Computed values

manganese(II) bromide (MnBr2) (C2/m) by LDA -> computed electronic band gap 1.11 eV; vs measured: MnBr2 (P-3m1): band gap = 5.1 eV (film, 2 layers, 1.7 K, scanning tunnelling spectroscopy)
W2MoO9 (Cmmm), +1.5% uniaxial strain parallel to [001] by SevenNet-0 (machine-learned potential) -> strain energy 5.392 meV per atom, uniaxial stress σ (positive in tension) 7.869 GPa
RuCuAl2 (P4/mmm) by PBE -> elastic constant C13 115.8 GPa, elastic constant C33 227.2 GPa, elastic constant C44 99.93 GPa, Poisson's ratio from the Hill-averaged bulk and shear moduli 0.275, longitudinal wave speed c_L in a polycrystal 6.304 km s⁻¹, polycrystalline shear wave velocity 3.511 km s⁻¹
WMoAgAl5 (P4/mmm), under biaxial strain of +3.6% in the (100) plane by PET-MAD-S 1.6 (machine-learned potential) -> strain energy 22.08 meV per atom, average in-plane stress (σ_xx + σ_yy)/2 (tensile > 0) 5.904 GPa